DFT results

r²SCAN gives a MoPt2-type VPt2(110) slab (8.9 Å film) (remark: doubtful: it includes the strain energy of another functional's geometry) a specific surface energy of 2.21 J/m2. vdW-DF-cx predicts that iron cobalt nickel boride (Fe3CoNi4B4) (space group Amm2, No. 38) (remark: doubtful: it includes the strain energy of another functional's geometry) has an enthalpy of formation of -0.32 eV atom⁻¹. PBEsol predicts that a (110) film of Hf2Au (about 9 Å thick, with Zn for the outermost Au) has a mean nearest-neighbor separation of 2.875 Å and an out-of-plane distance between the outermost atoms of 6.860 Å. PBEsol predicts that a Cl atom occupying a N lattice site (Cl_N) in rocksalt TiN (1 in 16) (remark: doubtful: the k-mesh, or the interpolation on it, may be too coarse) has an electronic density of states near the Fermi level (within about 0.4 eV) of 0.397 states/eV per atom. optB88-vdW predicts that Mo2TeS3 (space group Cm, No. 8) has a theoretical E_g^dir of 1.268 eV. PET-MAD-S 1.6 (machine-learned potential) predicts that AuCuSn2 intermetallic (space group P-3m1, No. 164) has an enthalpy of formation of -0.07 eV atom⁻¹. GFN1-xTB (tight binding) gives a 2D sheet of TiPt2S2Se4 (remark: doubtful) an electron effective mass of 4.97 m_0. r²SCAN predicts that an In2PSb(11-20) slab (space group P3m1, No. 156) (6.6 Å film) has a conduction band minimum below the vacuum level of 4.32 eV. PBEsol predicts that a Cd2PI(11-20) slab (space group P3m1, No. 156) (8.7 Å film) has an ionisation energy of 5.29 eV. PBE+D3(BJ) predicts that a neutral Se vacancy in ZrSeTe (space group P-6m2) (24-atom cell) has an electronic density of states near the Fermi level (within about 0.4 eV) of 0.485 states/eV per atom. PBE gives barium europium oxide (BaEu3O4) (space group Pm-3m, No. 221) an aggregate shear-wave velocity V_S of 2.605 km/s and a Debye characteristic temperature from elastic data of 330.3 K. PET-OMAD-S (machine-learned potential) predicts that α-quartz GeO2 has an atomic volume of 13.6 Å^3/atom. Experiment gives it a volume of 13.54 Å³/atom (298 K, diffraction).